First-principles data

Within DFT-PBEsol, C54 titanium disilicide [Fddd] is found to have a volume of 14 Å³ per atom. When it is measured, the volume is 14.14 Å³/atom (diffraction).
B2 NbRu was studied in DFT-PBEsol, where its volume equals 15 Å³ per atom. When it is measured, the volume is 16.14 Å³/atom (diffraction).
HfZrSi2 [P21/c] (under uniaxial strain of +3% in the [001] direction, other dimensions fixed) was studied in PET-MAD-S 1.6 (machine-learned potential), where its energy relative to the unstrained cell equals 11.60 meV/atom and its uniaxial stress, positive in tension equals 6.978 GPa.
KAu3S2 [C2/m] (+0.75% strain applied along the [001] axis) was studied in DFT-PBE (remark: doubtful: it relaxed to a cell whose proportions differ from the given one's by over 8%), where its volume equals 28 Å³ per atom.
Within HSE06@PBE, Ruddlesden-Popper barium orthostannate [I4/mmm] (+3% equibiaxial strain in (001), other strain components zero) is found to have a calculated smallest direct gap of 4.254 eV.
Within BLYP, HfNb2CN2 [P3m1] (+3% biaxial strain parallel to (0001)) is found to have a density of states within about 0.2 eV of the Fermi level of 0.459 states/eV per atom, an energy relative to the unstrained cell of 24.75 meV/atom and a mean in-plane stress, positive in tension of 10.90 GPa.
Within DFT-PBEsol, Pb2TiSnO6 [P4mm] is found to have a formation energy of -1.9 eV per atom.
HfMoCN [P3m1] was studied in MACE-MPA-0 (machine-learned potential), where its elastic constant C44 equals 85.57 GPa, its Poisson's ratio (Hill average) equals 0.304, its longitudinal speed of sound in a polycrystal equals 6.052 km/s, its transverse speed of sound in a polycrystal equals 3.211 km/s and its elastic Debye temperature equals 473.8 K.